Computed values

Crystal  Symmetry  System  Functional  Remark  Highest zone-center phonon frequency [cm⁻¹]  experiment
PbSr3S4  P4/mmm  -  r2SCAN  without LO-TO splitting  244  -
Nb2WTiC4  Cm  -  PBEsol  without LO-TO splitting  643  -
CdPb3Se3Te  R3m  -  HISS  without LO-TO splitting  178  -
chalcopyrite zinc germanium arsenide  -  -1% [100] uniaxial strain  r2SCAN  without LO-TO splitting  273  unstrained ZnGeAs2 (I-42d): highest zone-centre phonon 276 cm⁻¹ (room-temperature micro-Raman)
ScInN2  R-3m  -  PET-OMAD-S (machine-learned potential)  without LO-TO splitting  570  -
Mg2ZrPd  P4/mmm  -  PBEsol  without LO-TO splitting  275  -
La2MnO2  I4/mmm  -  PET-OMat-S (machine-learned potential)  not the ground state; doubtful: it relaxed to a cell whose proportions differ from the given one's by over 8%; without LO-TO splitting  387  -
CuInSSe  I2_12_12_1  -0.75% [001] uniaxial strain  CHGNet 0.3.0 (machine-learned potential)  without LO-TO splitting  226  -
Ca2SSe  P4/mmm  -  PBEsol  without LO-TO splitting  224  -
Ru4PtAl5  P4/mmm  keeping the Co4PtAl5 lattice  PBEsol  without LO-TO splitting  418  -
Ti2MoAu  Fm-3m  -  HSE06  without LO-TO splitting  241  -
InGa3P3Sb  P3m1  -  r2SCAN  without LO-TO splitting  365  -
2H-SiC  P63mc  +2.4% shear strain between [11-20] and [1-100]  Tersoff (force field)  without LO-TO splitting  1009  unstrained SiC (3-layer polytype, F-43m): highest zone-centre phonon 795 cm⁻¹ (Raman)
V2Ni  Fmmm  -  PBEsol  without LO-TO splitting  292  -
eta-AuSn4  Ccce  (001) biaxial strain, ε_∥ = +1.6%, ε_⊥ = 0  MACE-MPA-0 (machine-learned potential)  without LO-TO splitting  111  -
V4WRu  Cmmm  -3% biaxial strain in the (001) plane  PBEsol  without LO-TO splitting  360  -
LaCr2Si2C  P4/mmm  +1% uniaxial strain along [001], other dimensions held  PBEsol  without LO-TO splitting  551  -
Zn4S3Te  Amm2  -  r2SCAN  without LO-TO splitting  308  -
HfZrTiS6  Cm  +2.4% [010] uniaxial strain  r2SCAN+D3(BJ)  without LO-TO splitting  352  -
TaNbZnNi  P4mm  -  PBEsol  without LO-TO splitting  239  -
V2MoTe6  C2/m  -  rVV10  without LO-TO splitting  300  -
Rb2YScSe4  P2/m  -  PBEsol  without LO-TO splitting  243  -
InAl4SbAs4  Imm2  +1.5% biaxial strain in the (001) plane, other dimensions held  r2SCAN  without LO-TO splitting  360  -
Sc4TiVNi6  C2/m  external pressure of 10 GPa  PET-OMAD-S (machine-learned potential)  without LO-TO splitting  313  -